DFT results

Compound  Space group  System  Functional  Remark  Result  lab value
TaRu2Pt  P4/mmm  (221) surface  r²SCAN  -  work function 4.58 eV  -
Ba3VO5  I4/mcm  (301) face  r2SCAN+U+rVV10  may be polar  surface energy 0.89 J/m²  -
Ga4As3Se  I-42m  -  r2SCAN+rVV10  -  bulk modulus 54 GPa  -
U5O4S5  I4/mmm  -  GGA-PBEsol  -  shear modulus 49 GPa; Young's modulus 127 GPa  -
Sc17RuMo3O36  P1  -  r²SCAN  the magnetic order is undecided  largest atomic moment 1.68 μB; magnetisation 0.05 T; lead of parallel spins over the best other order 0.0 meV per magnetic atom  -
GdWSi  P4/nmm  -  r²SCAN  -  largest atomic moment 7.23 μB; magnetisation 1.49 T; size of the spin polarisation at Fermi level 19 %; lead of parallel spins over the best other order 7 meV per magnetic atom  -
Li2ZnGe  F-43m  (111) surface  r2SCAN+rVV10  may be polar  surface energy 0.83 J/m²  -
AlOF  Pnma  interstitial H  the study of a defect (r2SCAN, against HSE06's band edges)  -  defect's formation energy in mid-gap, under the growth that favours it 1.78 eV  -
CdGeP2 chalcopyrite  -  -  derived from a search for surface states (r2SCAN)  may differ on a face or cut of like energy  share of the crystal's semilocal gap that the face keeps 75 %  -
InIr2O6  P21/m  interstitial Mg  SCAN  may include the filling of a band  binding energy of one added Mg atom 3.58 eV; voltage for one added Mg atom 1.79 V  -
Ba2Bi2O5  P21/c  (100) face  band alignment in G0W0 (on r2SCAN's bands)  -  ionisation energy by G0W0 at the most stable face 5.79 eV; electron affinity by G0W0 2.58 eV  -
Zn16PSe15  Cm  (041) face  r²SCAN  -  surface energy 0.39 J/m²  -
Fe9Al15O32  C2/m  neutral Al vacancy defect  r²SCAN  -  change of the net moment by a vacancy 0.51 μB  -
InGa3N4  Cm  Tc on Ga's site  r2SCAN, against HSE06's band edges  -  defect's deepest level, from the nearer band edge 0.58 eV  -
Mg2Ir5SiB2  P4/mbm  -  GGA-PBEsol  -  density 14.05 g/cm³; energy above competing phases -93 meV/atom; states at Fermi level 0.12 per eV per atom  -
HfSn2O6  Pbcn  -  r²SCAN  -  shear modulus 90 GPa; Young's modulus 234 GPa  -
CaGa2S4  Imma  -  r²SCAN  -  volume 21.0 Å³ per atom  CaGa2S4 (P21/c): volume 22.55 Å³/atom (270 K, diffraction)
CaAl2O4  P21/c  -  r2SCAN (on a learned potential's structures, which DFT didn't relax again where its forces were small, with any size correction from that potential's own relaxations)  here with no correction for the supercell's size  migration barrier for interstitial Cu along the easiest path 1.717 eV  -
Mn3FeGa4  P4/mmm  (104) face  r²SCAN  -  work function 4.53 eV  -
Cu10Hg3Zn2Sn5S20  C2  (11-4) face  r²SCAN  may be polar  surface energy 0.48 J/m²  -
LaMgAl4  P6/mmm  -  r²SCAN  -  shear modulus 40 GPa; Young's modulus 100 GPa  -
ZnTi5N6  C2/m  neutral N vacancy defect, N-rich  r²SCAN  -  formation energy 2.74 eV  -
HfNbGe  Pnma  -  r²SCAN  -  volume 18.2 Å³ per atom  -
Y4Al2O  I4/mmm  -  r²SCAN  -  net magnetic moment 0.00 μB per atom  -